Simulation summary

- W3Re [R-3m, #166]: PBEsol cell parameter a 8.864 angstrom, c-axis lattice parameter 2.723 angstrom, ρ 19.83 g cm⁻³, ⟨d_NN⟩ 2.715 angstrom, separation of the closest pair of atoms 2.715 angstrom
- Ag2GeS3 [Cmc21, #36]: PBEsol cell parameter a 11.67 angstrom, unit-cell parameter b 6.895 angstrom, c-axis lattice parameter 6.428 angstrom, ρ 4.938 g cm⁻³, ⟨d_NN⟩ 2.303 angstrom, separation of the closest pair of atoms 2.188 angstrom [lab value: a = 11.791, b = 7.079, c = 6.344 Å (diffraction, on the paper's own axes), density = 4.82 g/cm³ (orthorhombic, experimental)]
- WReS3Se [P3m1], P substituting for S (site 1 of 3), 8.33% P: PBE+D3(BJ) cell parameter a 3.161 angstrom, c-axis lattice parameter 12.37 angstrom, doped-site bond distance d_avg, averaged over the 3 nearest neighbours 2.401 angstrom, change in average atomic volume 0.894 %
- SnGeSi [P3m1, #156], P_Si (site 2 of 4), 1 in 12: PBEsol cell parameter a 4.148 angstrom, c-axis lattice parameter 20.47 angstrom, doped-site bond distance d_avg, averaged over the 4 nearest neighbours 2.501 angstrom, change in average atomic volume -0.349 %
- InAlO3 [R32, #155], Pb_In, 1 in 8: PBEsol cell parameter a 5.227 angstrom, c-axis lattice parameter 13.63 angstrom, doped-site bond distance d_avg, averaged over the 6 nearest neighbours 2.326 angstrom, change in average atomic volume 1.510 %
- Pb2SSe [P4/mmm, #123], Cl_S, 1 in 8: PBEsol cell parameter a 4.259 angstrom, c-axis lattice parameter 6.025 angstrom, doped-site bond distance d_avg, averaged over the 6 nearest neighbours 3.154 angstrom, change in average atomic volume 0.779 %
- δ′-dititanium nitride: PBE cell parameter a 4.147 angstrom, c-axis lattice parameter 8.869 angstrom [lab value: a = 4.144, c = 8.787 Å (δ')]
- GaAl2Sb3 [P3m1, #156]: PBE cell parameter a 4.404 angstrom, c-axis lattice parameter 10.78 angstrom, ρ 4.485 g cm⁻³, ⟨d_NN⟩ 2.695 angstrom, separation of the closest pair of atoms 2.691 angstrom